First-principles data

According to GGA-PBEsol, Zr5FeZn4 in No. 123 has a cell volume per atom of 17 Å³ per atom.
According to GGA-PBEsol, LaZn3Ge in Fmm2 has a cell volume per atom of 19 Å³ per atom.
According to GGA-PBEsol, Ga5AlN3As3 in No. 157 has a cell volume per atom of 16 Å³ per atom.
As measured, Mg2GeO4 (Fd-3m) has a volume of 10.01 Å³/atom (diffraction). At the vdW-DF-C09 level, spinel Mg2GeO4 shows a cell volume per atom of 10 Å³ per atom.